Calculated properties

O6WY2 (P2_12_12_1) was studied in DFT-r2SCAN, where its calculated band gap equals 3.91 eV.
RbTe2Y (P6_3/mmc) was studied in r2SCAN+rVV10, where its calculated band gap equals 1.65 eV.
Within r2SCAN+U, In3MoO7 (P2_1) is found to have a calculated band gap of 1.17 eV.
Within DFT-r2SCAN, BaTaO2N (P4/mmm) is found to have a calculated band gap of 0.72 eV. Experiment gives BaTaO2N (Pm-3m) an optical gap of 1.9 eV (powder, optical absorption edge).
Within DFT-r2SCAN, CaO8P2Sn (C2/m) is found to have a calculated band gap of 4.36 eV.
Within r2SCAN+U, Ga2O7V2 (C2/c) is found to have a calculated band gap of 0.83 eV.
Within DFT-r2SCAN, thiospinel CuS4V2 is found to have a calculated band gap of 0.00 eV. When it is measured, the band gap is 0 eV (spinel, a metal, no gap).
Within DFT-r2SCAN, LaO4V (P2_1/c) is found to have a calculated band gap of 3.94 eV. In experiments on LaO4V (P21/c), the band gap is 3.4 eV (monoclinic monazite, powder, 300 K, diffuse reflectance).
BaSnGe3O9 (P-6c2) was studied in DFT-r2SCAN, where its calculated band gap equals 3.72 eV.
Within DFT-r2SCAN, As2Be2Mg (P-3m1) is found to have a calculated band gap of 0.86 eV.
CGa2Mo2 (P6_3/mmc) was studied in DFT-r2SCAN, where its calculated band gap equals 0.00 eV. Experiment gives it a band gap of 0 eV (metallic, no gap).
Within DFT-r2SCAN, CaO3 (Aea2) is found to have a calculated band gap of 3.01 eV.
O21Tl2V8 (C2/m) was studied in DFT-r2SCAN, where its calculated band gap equals 1.35 eV.
Within DFT-r2SCAN, BaO6Pt2 (P-31m) is found to have a calculated band gap of 0.00 eV.
Bi3Mg2O14Sb3 (R-3m) was studied in DFT-r2SCAN, where its calculated band gap equals 3.29 eV.
Within r2SCAN+U, FeO13Te6 (P-1) is found to have a calculated band gap of 2.14 eV.
Li5NbO5 (C2/c) was studied in DFT-r2SCAN, where its calculated band gap equals 4.45 eV.
Within r2SCAN+rVV10, ordered Mg0.5Cd0.5Se0.5S0.5 (R3m) is found to have a calculated band gap of 1.86 eV.
Within DFT-r2SCAN, As4BeMgSi2 (I-4) is found to have a calculated band gap of 1.48 eV.
Within DFT-r2SCAN, Ba2(NO3)(OH)3 (P-62m) is found to have a calculated band gap of 3.24 eV.
Within DFT-r2SCAN, Ba2Sb2O7 (Imma) is found to have a calculated band gap of 1.86 eV.
Within DFT-r2SCAN, CuHO5SeTl (P2_1/m) is found to have a calculated band gap of 1.56 eV.
As2CdSr2 (Cmc2_1) was studied in r2SCAN+rVV10, where its calculated band gap equals 0.98 eV.
Within DFT-r2SCAN, BBe2F2O3Rb (R32) is found to have a calculated band gap of 6.76 eV. Measurements on it find an optical gap of 8.18 eV (UV absorption edge).